{"formula": "Al4CuCo5", "sg": "#123", "case": "at a pressure of 5 GPa", "xc": "vdW-DF2", "density of states within about 0.2 eV of the Fermi level [states/eV per atom]": 0.637, "largest spin moment on one atom [μB]": 0.000}
{"formula": "Fe5BGe2", "sg": "#140", "case": "under biaxial strain of +3% in the (100) plane", "xc": "DFT-PBEsol", "density of states within about 0.4 eV of the Fermi level [states/eV per atom]": 0.879, "spin polarisation near the Fermi level [%]": -56.29, "largest spin moment on one atom [μB]": 2.064, "mean in-plane stress, positive in tension [GPa]": 7.714}
{"formula": "C4H3RuO4P", "sg": "#9", "xc": "rev-vdW-DF2", "remark": "doubtful", "hole mass (harmonic mean over directions) [m_e]": 8.487}
{"formula": "carbon diselenide", "sg": "#136", "case": "at a pressure of 1 GPa", "xc": "HSE06+D3", "computed smallest direct gap [eV]": 2.804, "enthalpy relative to the R-3c structure [meV/atom]": 12.58}
{"formula": "Ir2Nb3Zr3", "sg": "#25", "xc": "DFT-HSE06", "volume [Å³/atom]": 18.1}
{"formula": "CuSrTeO6", "sg": "#162", "xc": "DFT-r2SCAN", "computed band gap [eV]": 0.00}
{"formula": "Mg3Mn3Se2Te4", "sg": "P3m1", "xc": "DFT-PBEsol", "magnetic moment [μB/atom]": 1.23}
{"formula": "NaRbPo", "sg": "#129", "xc": "DFT-PBEsol", "remark": "without LO-TO splitting", "highest zone-center phonon [cm-1]": 172}
{"formula": "Pd2FeMn", "sg": "#139", "case": "at the lattice parameters of TiFePd2", "xc": "r²SCAN-L", "density of states within about 0.2 eV of the Fermi level [states/eV per atom]": 0.812, "mean Fermi velocity [10⁵ m/s]": 3.041, "spin polarisation near the Fermi level [%]": -66.03, "largest spin moment on one atom [μB]": 3.883}
{"formula": "carbon ditelluride", "sg": "#62", "xc": "mTASK", "electron effective mass [m_e]": 0.93}
{"formula": "HfTiRhAu3", "sg": "P4mm", "xc": "DFT-r2SCAN", "remark": "doubtful: two programs disagree under PBEsol", "refractive index at 193 nm": 1.538}
{"formula": "tantalum(V) nitride", "sg": "#63", "case": "[001], [010] shear strain component = +6.75%", "xc": "DFT-HSE06", "computed band gap [eV]": 2.20}
{"formula": "Ba2CoAu", "sg": "R3m", "case": "on the lattice of Ba2IrAu", "xc": "PBEsol+DMFT", "largest lasting moment of a d shell in the paramagnet [μB]": 1.242, "largest instantaneous moment of a d shell [μB]": 1.643, "mass enhancement of the quasiparticles": 3.161}
{"formula": "Ge7Si", "sg": "#115", "case": "uniaxial [100] strain of +1%", "xc": "GFN1-xTB (tight binding)", "remark": "without LO-TO splitting", "highest zone-center phonon [cm-1]": 310}
{"formula": "ThK4O4", "sg": "#12", "xc": "DFT-PBEsol", "volume [Å³/atom]": 20.6}
{"formula": "InAl4P4Sb", "sg": "Imm2", "xc": "SevenNet-l3i5 (machine-learned potential)", "remark": "without LO-TO splitting", "highest zone-center phonon [cm-1]": 401}
{"formula": "TaLaBa2O6", "sg": "#148", "case": "uniaxial [1-100] strain of +1.5%", "xc": "BEEF-vdW", "computed smallest direct gap [eV]": 3.763}
{"formula": "Hg3Pb2SeTe4", "sg": "#71", "xc": "PET-OMat-S (machine-learned potential)", "volume [Å³/atom]": 30.8}
{"formula": "Al5PAs3Sb", "sg": "#5", "case": "ordering with C2 symmetry, 50% of pairs unlike", "xc": "DFT-HSE06", "density [g/cm³]": 3.609, "mean distance to the nearest neighbour [Å]": 2.461, "lattice constant a [Å]": 5.738, "lattice constant b [Å]": 28.64, "lattice constant c [Å]": 5.738, "β of the conventional cell [°]": 90.01}
{"formula": "matlockite-type gadolinium oxychloride", "case": "uniaxial [001] strain of -3%", "xc": "GAM", "magnetic moment [μB/atom]": 2.33}
{"formula": "CuLiCl3", "sg": "#36", "xc": "r²SCAN+D3(BJ)", "magnetic moment [μB/atom]": 0.20}
{"formula": "lead hafnate", "sg": "#38", "xc": "WC", "hole mass (harmonic mean over directions) [m_e]": 0.569}
{"formula": "Ga2ScYN4", "sg": "#160", "xc": "DFT-r2SCAN", "computed band gap [eV]": 1.03}
{"formula": "Mn3ReHf2", "sg": "#166", "xc": "MACE-MPA-0 (machine-learned potential)", "lowest optical phonon at the zone centre (negative if imaginary) [cm⁻¹]": 69.81}
{"formula": "ScSbSe3", "sg": "#11", "case": "under biaxial strain of +1.6% in the (001) plane", "xc": "HSE06+D3", "longest distance from Sc to its first shell of neighbours [Å]": 2.836, "strain normal to the (001) plane [%]": -1.413}
{"formula": "AgSbS16F6", "sg": "#15", "experimental value": "volume = 21.92 Å³/atom (diffraction)", "xc": "rVV10", "volume [Å³/atom]": 21.6}
{"formula": "CaFeO2", "sg": "P4/mmm", "case": "at 4 GPa", "xc": "DFT-HSE06", "spin polarisation near the Fermi level [%]": 17.84, "largest spin moment on one atom [μB]": 3.642}
{"formula": "ZrMnO3", "sg": "#161", "xc": "rigid-ion Morse (force field)", "remark": "without LO-TO splitting", "highest zone-center phonon [cm-1]": 872}
{"formula": "AlAg2Ti", "sg": "#123", "xc": "LAK", "remark": "doubtful", "spin polarisation near the Fermi level [%]": 8.97}
{"formula": "C5H5Br2N", "sg": "#29", "case": "at a pressure of 6 GPa", "experimental value": "C5H5Br2N (Pca21): a = 14.273, b = 4.601, c = 10.753 Å (297 K, diffraction, on the paper's own axes)", "xc": "r²SCAN+D3(BJ)", "lattice constant a [Å]": 14.29, "lattice constant b [Å]": 3.690, "lattice constant c [Å]": 10.27, "density [g/cm³]": 2.931, "mean distance to the nearest neighbour [Å]": 1.225, "shortest distance from N to its first shell of neighbours [Å]": 1.059}
{"formula": "Au3Cu", "sg": "P63/mmc", "experimental value": "Au3Cu (Pm-3m): volume = 15.58 Å³/atom (diffraction)", "xc": "WC", "volume [Å³/atom]": 16.0}
{"formula": "BaP2O4H4", "sg": "Ccce", "case": "-1% uniaxial strain along [001]", "experimental value": "unstrained BaP2O4H4 (Ccce): volume = 13.64 Å³/atom (296 K, diffraction)", "xc": "BLYP+D3(BJ)", "remark": "doubtful: it relaxed to a cell whose proportions differ from the given one's by over 8%", "volume [Å³/atom]": 12.3}